DFT results

Crystal	Symmetry	lab value	Functional	Cell volume per atom [Å³ per atom]
ScS	P-6m2	ScS (Fm-3m): volume 17.23 Å³/atom (diffraction)	r2SCAN	18
Y3N2S	P-3m1	-	r2SCAN	17